BaMgBiH (space group P3m1), (11-20) surface, 12.0 Å film / PBEsol / γ_surf 0.64 J m⁻²
rhombohedral LaCrAs2 (space group R-3m), (11-20) slab, 8.0 Å film / HSEsol / near-Fermi-level density of states (DOS, window half-width ≈ 0.2 eV) 0.193 states/eV per atom / spin polarization near the Fermi level 59.22 % / largest single-site spin moment (m_max) 3.544 μB
cubic Ag7Al (space group Fm-3m), point defect Ge_Al, 1 in 4 / PBEsol / energy of substitution 0.65 eV
monoclinic KCN (space group Cc), (010) slab, 4.4 Å film / HSE06 / E_vac − E_CBM 0.62 eV
tetragonal Ga4PAs2Sb (space group P-4m2) / WC / computed width of the largest electronic gap close to EF 0.265 eV / computed electronic gap between occupied and empty levels 0.265 eV
tetragonal TiPtNiZn (space group I-4m2), (100) slab, 3.8 Å film / PBEsol / γ_surf 2.14 J m⁻²
monoclinic Sc3Pd7 (space group C2/m) / HSE06 / computed E_gap 0.00 eV
Ga3AlN3As (space group Cm), In substituting for Al (site 1 of 2), 1 in 4 / PET-OMat-S (machine-learned potential) / energy of substitution 2.33 eV
tetragonal BaO2 (space group I4/mmm), (100) slab, 20.8 Å film / HSE06 / computed E_gap 3.01 eV
rhombohedral LiInSe2 (space group R-3m), (10-10) slab, 6.7 Å film / r2SCAN / computed minimum direct band gap 1.619 eV [lab value: bulk LiInSe2 (Pna21): band gap = 2.86 eV]
monoclinic ordered CdSe0.5Te0.5 (space group Cm), (010) slab, 8.9 Å film / PET-MAD-S 1.6+D3(BJ) (machine-learned potential) / γ_surf 0.37 J m⁻²
tetragonal AuZn2Ga (space group P4/mmm), (110) slab, 12.3 Å film / r2SCAN / γ_surf 0.49 J m⁻²
orthorhombic Al11InP2Sb10 (space group Amm2) / r2SCAN / volumetric mass density 4.137 g/cm³ / average nearest-neighbor distance 2.579 Å / a-axis length 12.93 Å / b lattice parameter 8.634 Å / lattice parameter c 12.16 Å / average distance from In to its 4 nearest neighbors 2.722 Å
monoclinic La2YIn3SeS5 (space group Cm) / HSE06 / computed E_gap 1.97 eV
PtAg3 (space group Pm-3m), Al substituting for Pt, 1 in 8 / HSEsol / near-Fermi-level density of states (DOS, window half-width ≈ 0.4 eV) 0.210 states/eV per atom
In2AlAs3 (space group P63mc), (10-10) surface, 3.6 Å film / LDA / E_vac − E_CBM 3.65 eV
tetragonal AgH4WNS4 (space group I-4), point defect Ge_N, 1 in 4 / TASK / reflectivity at 589 nm 19.38 % / refractive index n (λ = 589 nm) 2.572 / k (589 nm) 0.025 / refractive index n (λ = 193 nm) 1.931 / k (193 nm) 1.178
monoclinic UCd2O5 (space group C2/c), point defect Se_O (site 2 of 3), 1 in 20 / HSE06 / computed width of the largest electronic gap close to EF 2.731 eV / computed electronic gap between occupied and empty levels 2.731 eV
Mn3Pd7 (space group C2/m), (100) surface, 20.3 Å film / PBEsol (remark: not the ground state) / near-Fermi-level density of states (DOS, window half-width ≈ 0.2 eV) 0.805 states/eV per atom / spin polarization near the Fermi level 2.23 % / largest single-site spin moment (m_max) 4.133 μB
rhombohedral NiSnO3 (space group R3c), point defect Fe_Ni, 1 in 8 / HSE06 / computed width of the largest electronic gap close to EF 1.438 eV / computed electronic gap between occupied and empty levels 0.717 eV / total spin moment ms of the cell 2.001 μB / largest single-site spin moment (m_max) 3.640 μB
Y3Sc4N7 (space group R-3m), neutral Y vacancy (site 1 of 2), 42-atom cell, from the pure elements / r²SCAN+D3(BJ) / defect formation enthalpy ΔHf 9.42 eV
K2Pd3Se4 (space group Fddd), neutral Pd-on-Se antisite, 36-atom cell / DD-RSH-CAM / computed width of the largest electronic gap close to EF 1.690 eV / computed electronic gap between occupied and empty levels 1.690 eV
Mn5ZnGa2 (space group I4/mmm) / MACE-MPA-0 (machine-learned potential) / B0 116 GPa
trigonal MgZrSb2 (space group P-3m1) / optB86b-vdW (remark: doubtful: it includes the strain energy of another functional's geometry) / heat of formation -0.53 eV per atom
monoclinic Cs2Ge3Te5 (space group C2/m) / HSE06 / computed minimum direct band gap 0.429 eV
SiGe (space group P63mc), V substituting for Si (site 1 of 3), 1 in 18 / PBEsol (remark: doubtful: the moment doesn't fit the electron count, so bands are partly filled on this k-mesh) / total spin moment ms of the cell 1.454 μB / largest single-site spin moment (m_max) 1.460 μB
rhombohedral HfFeNi4 (space group R3m) / r2SCAN / B0 192 GPa
tetragonal BaTiNiAs2 (space group I-4m2), point defect Ni_Ti⁰, 25-atom cell / PBEsol (remark: doubtful: the moment doesn't fit the electron count, so bands are partly filled on this k-mesh) / total spin moment ms of the cell 0.510 μB / largest single-site spin moment (m_max) 0.113 μB
cubic MgHfCu4 (space group F-43m), point defect Pd_Cu, 1 in 16 / r2SCAN / energy of substitution -0.71 eV
tetragonal BaAg4As2 (space group P42/mnm), point defect Si_As, 1 in 8 / r2SCAN / near-Fermi-level density of states (DOS, window half-width ≈ 0.4 eV) 0.244 states/eV per atom
rutile GeO2 / MACE-MPA-0 (machine-learned potential) / mean atomic volume 9.7 Å³ per atom [lab value: volume = 9.21 Å³/atom (diffraction)]
tetragonal ordered Ga0.4Al0.6P (space group I-4m2), point defect Ge_P (site 1 of 3), 1 in 25 / PBEsol / energy of substitution 2.14 eV